VNbHf2O8F2 (Cm), at 4 GPa
functional: DFT (r2SCAN)
remark: doubtful
reciprocal of the direction-averaged inverse hole effective mass: 6.060 m_0

zinc metasilicate ilmenite, +2% biaxial strain in the (10-10) plane, other dimensions held
functional: DFT (r2SCAN)
calculated E_g (direct): 4.411 eV

ZrTa3C3Si (R3m)
functional: MACE-MPA-0 (machine-learned potential)
elastic tensor component C44: 71.91 GPa
Poisson's ratio from the Hill-averaged bulk and shear moduli: 0.317
v_L (polycrystal): 5.638 km s⁻¹
polycrystalline shear wave velocity: 2.917 km s⁻¹
θ_D from elastic constants: 412.2 K

Ca3BeN2O (P4/mmm)
functional: MACE-MPA-0 (machine-learned potential)
elastic tensor component C44: 37.97 GPa
Poisson's ratio from the Hill-averaged bulk and shear moduli: 0.261
v_L (polycrystal): 7.699 km s⁻¹
polycrystalline shear wave velocity: 4.376 km s⁻¹
θ_D from elastic constants: 593.1 K

Sb2MoO6 (Aea2)
functional: PET-OMat-S (machine-learned potential)
average volume per atom: 15.1 A^3/atom
observed: Sb2MoO6 (P-1): volume 14.05 Å³/atom (diffraction)

CdBr3 (C2)
functional: vdW-DF2
remark: doubtful: it relaxed to a cell whose proportions differ from the given one's by over 8%
reciprocal of the direction-averaged inverse hole effective mass: 2.981 m_0

trigonal barium disilicide, -3% uniaxial strain along [1-100], other dimensions held
functional: DFT (r2SCAN)
D(E) averaged from about 0.2 eV below to about 0.2 eV above E_F: 0.285 states/eV per atom
average Fermi velocity: 5.865 10⁵ m/s
elastic strain energy: 9.569 meV atom⁻¹
uniaxial stress (tension positive): -4.088 GPa

Sc4FeCo (P4/mmm)
functional: BEEF-vdW
total magnetic moment per atom: 0.13 μB per atom

ZnLi3 (Fm-3m)
functional: hybrid DFT (HSE06)
calculated band gap E_g: 0.00 eV

C6H15Cl3CuN2O (Pna21)
functional: CHGNet 0.3.0+D3(BJ) (machine-learned potential)
remark: without LO-TO splitting
highest phonon wavenumber at q = 0 (without LO–TO splitting): 3268 cm-1

CuCoRu2W4 (Amm2), +2% uniaxial strain along [001], other dimensions held
functional: DFT (r2SCAN)
remark: doubtful
elastic strain energy: 7.369 meV atom⁻¹

YbLiSe2 (R-3m)
functional: DFT (PBEsol)
average volume per atom: 21.5 A^3/atom

FeHfSr2O6 (Fm-3m)
functional: rMS-RPBEl
average volume per atom: 12.4 A^3/atom

Pt2TiSe3Te3 (P31m)
functional: HSE06+D3(BJ)
remark: doubtful: it includes the strain energy of another functional's geometry
E_f: -0.56 eV per atom

In3PAsSb (Pm), +1% biaxial strain in the (001) plane
functional: DFT (LDA)
average volume per atom: 29.1 A^3/atom

AlZn5Ag2 (Pbam)
functional: WC
D(E) averaged from about 0.4 eV below to about 0.4 eV above E_F: 0.273 states/eV per atom

Y2PrMg5 (I4/mmm)
functional: DFT (PBEsol)
cell parameter a: 5.267 Å
unit-cell edge length c: 14.82 Å
density: 3.557 g/cc
average nearest-neighbor distance: 3.178 Å
minimum first-shell distance around Pr: 3.190 Å
distance from praseodymium to the furthest atom in its first coordination sphere: 3.190 Å

Sr5Ga5Pb (P-6m2)
functional: DFT (PBEsol)
D(E) averaged from about 0.4 eV below to about 0.4 eV above E_F: 0.379 states/eV per atom

CuBa2O3 (Immm)
functional: GAM
calculated band gap E_g: 0.00 eV

PdPtZr3Hf3 (R3)
functional: DFT (r2SCAN)
E_f: -0.43 eV per atom

PtGeTe (Pca21)
functional: HSE12
calculated band gap E_g: 0.46 eV

BiLi3Te4 (I4/mmm)
functional: optB88-vdW
D(E) averaged from about 0.2 eV below to about 0.2 eV above E_F: 0.930 states/eV per atom

Al2In2Li4Se3S5 (P1)
functional: DFT (PBEsol)
average volume per atom: 22.3 A^3/atom

Cs2CeBr6 (P-3m1)
functional: DFT (PBEsol)
G_Hill: 5.39 GPa
Hill-averaged Young's modulus: 14.06 GPa
elastic tensor component C11: 23.38 GPa
elastic tensor component C12: 8.90 GPa
elastic tensor component C13: 6.36 GPa

Ni4AuRuSi6 (Pmm2)
functional: SevenNet-l3i5 (machine-learned potential)
E_f: -0.32 eV per atom

CoCrCaC2 (I-4m2), spins 120° spiral
functional: DFT (r2SCAN)
total magnetic moment per atom: 0.00 μB per atom

NbNi2Ge2 (I4/mmm)
functional: DFT (PBEsol)
remark: without LO-TO splitting
highest phonon wavenumber at q = 0 (without LO–TO splitting): 329 cm-1

cubic FeCsO2
functional: DFT (PBEsol)
remark: not the ground state
D(E) averaged from about 0.2 eV below to about 0.2 eV above E_F: 0.539 states/eV per atom
spin polarisation in the vicinity of the Fermi level: -47.92 %
maximum spin magnetic moment on a single atom: 2.229 μB
observed: FeCsO2 (Pbca): ordered moment 3.9 μB (for Fe, neutron powder diffraction)

tungsten(VI) oxide (P-421m)
functional: M06-SX
calculated E_g (direct): 2.964 eV
observed: WO3 (P21/c): smallest direct gap 3.5 eV (direct optical gap, photoelectrochemical)

Al3NiPd2Zr3 (P-62m), +1% uniaxial strain along [11-20], other dimensions held
functional: DFT (PBEsol)
D(E) averaged from about 0.2 eV below to about 0.2 eV above E_F: 0.475 states/eV per atom
elastic strain energy: 1.150 meV atom⁻¹
uniaxial stress (tension positive): 2.266 GPa

Ag3AuBa2Ge4 (P-4m2), at 6 GPa
functional: DFT (r2SCAN)
volume change: -7.245 %

MoW5Nb (Fmm2), +1% biaxial strain in the (010) plane
functional: DFT (PBEsol)
average volume per atom: 16.0 A^3/atom